First-principles data

compound & space group & system & measured & theory & result \\
\hline
SnPtS2Se2 & P3m1 & - & - & rVV10 & elastic stiffness c44 12.34 GPa; ν_VRH 0.284 \\
δ-niobium nitride & - & in the ZrN lattice & unstrained NbN (Fm-3m): C44 = 117 GPa (295 K, neutron scattering), Poisson's ratio = 0.26 (sound velocity), Debye temperature = 363 K (calorimetric, heat capacity); unstrained NbN (hexagonal epsilon-NbN, P63/mmc): longitudinal speed of sound = 8.77 km/s (ceramic, 300 K, ultrasonic interferometry), transverse speed of sound = 4.91 km/s (ceramic, 300 K, ultrasonic interferometry) & DFT-PBE & elastic stiffness c44 67.17 GPa; ν_VRH 0.285; longitudinal acoustic velocity (polycrystalline average) 6.353 km/s; shear sound speed (polycrystalline) 3.482 km/s; Debye temperature derived from elastic moduli 503.2 K \\
Hf₂Nb₂VN₅ & I4/mmm, no. 139 & - & - & PET-OMat-S (machine-learned potential) & elastic stiffness c44 86.32 GPa; ν_VRH 0.298; longitudinal acoustic velocity (polycrystalline average) 6.558 km/s; shear sound speed (polycrystalline) 3.517 km/s; Debye temperature derived from elastic moduli 526.4 K \\
B₄AlNSb₄ & R3m, no. 160 & - & - & SevenNet-0 (machine-learned potential) & elastic stiffness c44 29.11 GPa; ν_VRH 0.334; longitudinal acoustic velocity (polycrystalline average) 4.795 km/s; shear sound speed (polycrystalline) 2.395 km/s; Debye temperature derived from elastic moduli 311.5 K \\
rock-salt vanadium carbide & - & - & Poisson's ratio = 0.22 (cubic) & DFT-PBEsol & elastic stiffness c44 197.9 GPa; ν_VRH 0.217; longitudinal acoustic velocity (polycrystalline average) 10.30 km/s; shear sound speed (polycrystalline) 6.197 km/s; Debye temperature derived from elastic moduli 989.3 K \\
SnPbSi & P3m1 & - & - & PET-MAD-S 1.6 (machine-learned potential) & elastic stiffness c44 19.30 GPa; ν_VRH 0.319; longitudinal acoustic velocity (polycrystalline average) 3.303 km/s; shear sound speed (polycrystalline) 1.701 km/s; Debye temperature derived from elastic moduli 179.5 K \\
IrNi₂Si₆ & P3̄m1, no. 164 & - & - & PET-OMat-S (machine-learned potential) & elastic stiffness c44 33.93 GPa \\
MgCd₂ZnS₄ & P3m1, no. 156 & - & - & PET-OMAD-S (machine-learned potential) & elastic stiffness c44 16.24 GPa; ν_VRH 0.357; longitudinal acoustic velocity (polycrystalline average) 4.647 km/s; shear sound speed (polycrystalline) 2.194 km/s; Debye temperature derived from elastic moduli 259.3 K \\
ScGe₂TaO₈ & I4̄, no. 82 & - & - & MACE-MPA-0 (machine-learned potential) & elastic stiffness c44 54.57 GPa; ν_VRH 0.327; longitudinal acoustic velocity (polycrystalline average) 6.768 km/s; shear sound speed (polycrystalline) 3.429 km/s; Debye temperature derived from elastic moduli 525.3 K \\
ZnHgAsBr & R3m, no. 160 & - & - & PET-OMAD-S (machine-learned potential) & elastic stiffness c44 7.82 GPa \\
Al₄PAs₂Sb & I4̄2m, no. 121 & - & - & GFN1-xTB (tight binding) & elastic stiffness c44 40.86 GPa; ν_VRH 0.320; empirically estimated Vickers hardness 4.358 GPa; longitudinal acoustic velocity (polycrystalline average) 5.334 km/s; shear sound speed (polycrystalline) 2.747 km/s; Debye temperature derived from elastic moduli 325.5 K \\
Bi3SbSe6 & R3m & - & - & SevenNet-0+D3(BJ) (machine-learned potential) & elastic stiffness c44 16.70 GPa; ν_VRH 0.353 \\